G0W0@r2SCAN gives La4Ga3Ge in Pmm2 an excited-electron lifetime at 2 eV from one-shot GW of 9.2 fs, a mean free path for inelastic scattering of 2 eV electrons at the G0W0 level of 0.9 nm, a mean free path for inelastic scattering of 5 eV electrons at the G0W0 level of 0.3 nm, an inelastic lifetime τ of 2 eV holes in the G0W0 approximation of 2.7 fs and an inelastic scattering length of holes at 2 eV in the G0W0 approximation of 0.81 nm.
r²SCAN predicts that ordered Ga0.75Al0.25Bi(310) in P-43m (remark: perhaps lowered by a distortion) has a surface energy per unit area of 0.5 J/m^2.
r²SCAN predicts that Fe2Co2Ge in R-3m has a density of 8.63 g cm⁻³, a formation energy ΔEcp relative to the most competing phases of 54 meV per atom, an E_coh of 4.66 eV/atom and an electronic density of states at the Fermi level N(EF) of 0.44 per eV per atom.
AMSET (on r2SCAN's bands) gives Mg2In2Se5 in P-3m1 an electron drift mobility in the photodiode of 205.8 cm²/Vs and a μp in the photodiode of 11.5 cm²/Vs.
G0W0@r2SCAN (with r2SCAN's spin-orbit coupling added) gives MgNb2O6 in Pnma a smallest direct bandgap in single-shot GW (G₀W₀) with spin–orbit effects of 4.85 eV and a theoretical Eg,dir − Eg (G0W0+SOC) of 0.02 eV.
r²SCAN predicts that CdZn2S3 in Cc has a magnetization M of 0.0 μB per atom.
HSE06 gives stannite Cu2ZnSnS4 a formation enthalpy of -0.6 eV/atom. In the lab, Cu2ZnSnS4 (I-4) shows a formation enthalpy of -468 kJ/mol (at 298 K, by reaction calorimetry from simple sulphides).
r2SCAN+rVV10, from the Fermi surface gives WC-type HfS a mean intraband plasma frequency of 1.01 eV.